Simulation summary

Formula  Space group  System  Method  Remark  Result  experiment
monoclinic Li₂CaI₄  C2/m, #12  -  r2SCAN meta-GGA  -  ΔE_f -1.6 eV per atom  -
Sc2TiO5  Cmc21  -  the RPA on the bulk modulus (on r2SCAN's orbitals)  -  B_RPA 174 GPa  -
cubic dimagnesium silicate(211) slab  Fd3̄m, #227  -  r2SCAN meta-GGA  -  surface formation energy 1.8 J/m²  -
rhombohedral Na₃GdCl₆  R3̄, #148  -  r2SCAN+rVV10  the magnetic order is undecided  total magnetic moment per atom 0.7 μB/atom  -
MgAgAs-type hafnium nickel stannide  -  -  r2SCAN meta-GGA  -  ρ_calc 10.57 g/cc; signed distance to the hull of all other phases (positive above) -197 meV atom⁻¹; cohesive energy of the solid 5.45 eV per atom  density = 10.5 g/cm³ (AgAsMg type, powder, X-ray density)
tetragonal MnCuAl₂  P4/mmm, #123  -  r2SCAN+DMFT at 600 K with a fixed double counting  -  proportion of states on the magnetic ions at the poorer edge of the DMFT band gap, defined as 0 if the gap is absent or set by a broad band 0.00 %; mean long-time local moment on manganese in dynamical mean-field theory 2.26 Bohr magnetons  -
spiroffite (Mn₂Te₃O₈)  -  (111) slab  r2SCAN+U  -  surface formation energy 0.4 J/m²  -
melilite-type Ba₂CuGe₂O₇  -  -  r2SCAN+U  -  shear elastic modulus 35 GPa; Young's modulus 93 GPa  -
L10 MnIr(110) slab  -  -  r2SCAN meta-GGA  -  work function 4.8 eV  -
orthorhombic C₄N₄S₃  Pbcn, #60  -  r2SCAN+rVV10  -  volume per atom 15 Å^3/atom  volume = 16.31 Å³/atom (293 K, diffraction)
paratellurite (tellurium(IV) oxide)  -  (100) slab  r2SCAN meta-GGA  -  surface formation energy 0.5 J/m²  -
TlSe-type In₀.₅Ga₀.₅Te  -  -  r2SCAN meta-GGA  -  volume per atom 31 Å^3/atom  -